Simulation summary

crystal  symmetry  system  functional  remark  result  expt.
LiCu₇O₄  C2/m  -  DFT (PBEsol)  without LO-TO splitting  highest-frequency Γ mode without LO–TO splitting 749 cm-1  -
NiSi₂  Fm3̄m  uniaxially strained by -4.5% along [001]  DFT-LDA  -  density of states N(E) averaged over approximately E_F ± 0.2 eV 0.287 states/eV per atom; average Fermi velocity 6.608 10⁵ m/s  -
TiFe₃O₆  R3  -1% biaxial strain parallel to (0001)  DFT (PBE)  -  relative change in the (0001) interplanar spacing 0.960 %  -
Sb2Sr2ZnFe2O8  I4/mmm  -  PBE+D3(BJ)  -  ΔH_f -1.56 eV atom⁻¹  -
ordered AlAs₀.₂₅Sb₀.₇₅  I4̄2m  -  DFT (PBEsol)  -  conduction-band effective mass 0.18 m_0  -
beta′-TaRu  -  uniaxially strained by +1.2% along [100]  WC  -  density of states N(E) averaged over approximately E_F ± 0.2 eV 1.002 states/eV per atom; average Fermi velocity 4.822 10⁵ m/s; strain energy 1.571 meV/atom; uniaxial stress (+ tensile, − compressive) 2.371 GPa  -
Ti3V3Al2C4  P3m1  on the lattice of Ti3Nb3Al2C4  r2SCAN meta-GGA  -  density of states N(E) averaged over approximately E_F ± 0.4 eV 0.431 states/eV per atom  -
NiAs-type CrTe  -  uniaxially strained by +2% along [112̄0]  DFT (PBEsol)  -  net spin moment 1.70 μB/atom  unstrained CrTe (P63/mmc): saturation moment per atom 1.2 μB (extrapolated to 0 K)
SrLaNiO₄  Cmcm  -  PBE+U  -  largest atomic spin magnetic moment 1.410 μ_B  -
HfZr₂TiO₈  I4̄  uniaxially strained by +1% along [110]  DFT (PBEsol)  -  average volume per atom 10.9 Å³ per atom  -
BiScAl₂O₆  I4̄2m  under 16 GPa  BLYP  -  conduction-band effective mass 0.32 m_0  -
K3TaBi2O9  P4/mmm  -  PET-OMat-S (machine-learned potential)  -  G_H 80.19 GPa; E_VRH 190.4 GPa; elastic constant C11 271.6 GPa; elastic constant C12 31.13 GPa; elastic constant C13 17.25 GPa; elastic constant C33 240.5 GPa  -
B2Te5  I4/m  -  PET-OMat-S (machine-learned potential)  -  lowest zone-center optical phonon frequency (negative if imaginary) 85.23 cm-1  -
ordered Al₀.₃₇₅Ga₀.₆₂₅N  Pmm2  -  PBE0  -  theoretical band gap 3.86 eV  -
NaAs  P2₁2₁2₁  under 4 GPa  DFT-LDA  -  conduction-band effective mass 0.24 m_0  -
CoPtAl₂  P3m1  -  DFT (PBEsol)  doubtful  density of states N(E) averaged over approximately E_F ± 0.4 eV 0.658 states/eV per atom; largest atomic spin magnetic moment 1.851 μ_B  -
LiCaPb₂  F4̄3m  in the LiCaIn₂ lattice  RPBE  -  lowest zone-center optical phonon frequency (negative if imaginary) 87.01 cm-1  -
ordered Cd₀.₂₅Zn₀.₇₅Se  Pm  -  DFT (PBEsol)  -  theoretical band gap 0.94 eV  Cd0.25Zn0.75Se (alloy, F-43m): band gap 2.46 eV (film, 15 K, photoluminescence)
ordered Sc₀.₅Ga₀.₅N  P3m1  in the InGaN₂ lattice  MACE-MPA-0 (machine-learned potential)  -  G_H 44.98 GPa; E_VRH 115.2 GPa; elastic constant C11 162.9 GPa; elastic constant C12 55.17 GPa; elastic constant C13 46.21 GPa; elastic constant C33 164.8 GPa  -
In₄Al₂N₅P  Cm  +2.4% biaxial strain parallel to (001)  PET-OMAD-S (machine-learned potential)  -  average volume per atom 15.5 Å³ per atom  -
SrHfO₃  Imma  -  DFT (PBE)  -  density 7.504 g/cm^3; mean nearest-neighbour distance 2.177 Å; lattice parameter a 5.824 Å; unit-cell edge length b 8.183 Å; c-axis length 5.834 Å; closest interatomic contact involving hafnium 2.087 Å  SrHfO3 (orthorhombic perovskite, Pnma): density 7.6 g/cm³
B20 NiSi  -  -  DFT (PBEsol)  doubtful: it includes the strain energy of another functional's geometry  ΔH_f -0.48 eV atom⁻¹  NiSi (Pnma): formation enthalpy -89.6 kJ/mol (298 K)
HgZn₄S₃Se₂  R3m  -  HSE06 hybrid DFT  -  theoretical band gap 1.94 eV  -
Sc2Fe2N3Cl3  P-6m2  -  SevenNet-l3i5 (machine-learned potential)  not the ground state  average volume per atom 14.7 Å³ per atom  -